{"formula": "WInO4", "sg": "Cmmm, #65", "xc": "r2SCAN+U", "highest phonon frequency ω_max [1/cm]": 845, "average phonon frequency [1/cm]": 367, "Debye temperature θ_D from the average phonon frequency [K]": 705, "widest gap in the phonon density of states [1/cm]": 0, "ZPE [meV per atom]": 68.3, "gravimetric heat capacity at constant volume (298 K) [kJ/(kg K)]": 0.311}
{"formula": "CaRh2O4", "sg": "Fd-3m", "xc": "DFT-r2SCAN", "highest phonon frequency ω_max [1/cm]": 624, "average phonon frequency [1/cm]": 373, "Debye temperature θ_D from the average phonon frequency [K]": 716, "widest gap in the phonon density of states [1/cm]": 44, "ZPE [meV per atom]": 69.5, "gravimetric heat capacity at constant volume (298 K) [kJ/(kg K)]": 0.423}
{"formula": "rock-salt SnAs", "sg": "Fm-3m", "lab value": "Debye temperature 235 K (calorimetric)", "xc": "DFT-r2SCAN", "highest phonon frequency ω_max [1/cm]": 159, "average phonon frequency [1/cm]": 109, "Debye temperature θ_D from the average phonon frequency [K]": 210, "widest gap in the phonon density of states [1/cm]": 0, "ZPE [meV per atom]": 20.4, "gravimetric heat capacity at constant volume (298 K) [kJ/(kg K)]": 0.251}
{"formula": "RhMnSrO6", "sg": "P312, #149", "xc": "DFT-r2SCAN", "remark": "may be too low, without LO-TO splitting", "highest phonon frequency ω_max [1/cm]": 679}
{"formula": "SnGeOF2", "sg": "C2/m", "xc": "r2SCAN+rVV10", "highest phonon frequency ω_max [1/cm]": 720, "ω_LO,max at Γ [1/cm]": 697, "average phonon frequency [1/cm]": 236, "Debye temperature θ_D from the average phonon frequency [K]": 452, "widest gap in the phonon density of states [1/cm]": 12, "ZPE [meV per atom]": 43.8}
{"formula": "copper gallium telluride (CuGaTe2)", "sg": "R3m, #160", "xc": "r2SCAN+rVV10", "remark": "may be too low, without LO-TO splitting", "highest phonon frequency ω_max [1/cm]": 244}
{"formula": "KMgBO3", "sg": "P213", "xc": "DFT-r2SCAN", "highest phonon frequency ω_max [1/cm]": 1393, "ω_LO,max at Γ [1/cm]": 1393, "average phonon frequency [1/cm]": 465, "Debye temperature θ_D from the average phonon frequency [K]": 892, "widest gap in the phonon density of states [1/cm]": 364, "ZPE [meV per atom]": 86.4}
{"formula": "MnMgO3", "sg": "R-3, #148", "xc": "r2SCAN+U", "highest phonon frequency ω_max [1/cm]": 732, "ω_LO,max at Γ [1/cm]": 706, "average phonon frequency [1/cm]": 428, "Debye temperature θ_D from the average phonon frequency [K]": 820, "widest gap in the phonon density of states [1/cm]": 6, "ZPE [meV per atom]": 79.5}
{"formula": "barium peroxide (BaO2)", "sg": "Pnma, #62", "xc": "DFT-r2SCAN", "highest phonon frequency ω_max [1/cm]": 932, "average phonon frequency [1/cm]": 256, "Debye temperature θ_D from the average phonon frequency [K]": 492, "widest gap in the phonon density of states [1/cm]": 555, "ZPE [meV per atom]": 47.7, "gravimetric heat capacity at constant volume (298 K) [kJ/(kg K)]": 0.379}
{"formula": "calcium pyrotantalate (Ca2Ta2O7)", "sg": "C2/m, #12", "xc": "DFT-r2SCAN", "highest phonon frequency ω_max [1/cm]": 951, "ω_LO,max at Γ [1/cm]": 950, "average phonon frequency [1/cm]": 356, "Debye temperature θ_D from the average phonon frequency [K]": 683, "widest gap in the phonon density of states [1/cm]": 144, "ZPE [meV per atom]": 66.2}
{"formula": "Sc2InSe4", "sg": "Cmcm", "xc": "DFT-r2SCAN", "highest phonon frequency ω_max [1/cm]": 284, "average phonon frequency [1/cm]": 138, "Debye temperature θ_D from the average phonon frequency [K]": 264, "widest gap in the phonon density of states [1/cm]": 0, "ZPE [meV per atom]": 25.6, "gravimetric heat capacity at constant volume (298 K) [kJ/(kg K)]": 0.321}
{"formula": "Ba2SiTe2S2", "sg": "P21/m, #11", "xc": "r2SCAN+rVV10", "highest phonon frequency ω_max [1/cm]": 527, "ω_LO,max at Γ [1/cm]": 527, "average phonon frequency [1/cm]": 166, "Debye temperature θ_D from the average phonon frequency [K]": 318, "widest gap in the phonon density of states [1/cm]": 81, "ZPE [meV per atom]": 30.9}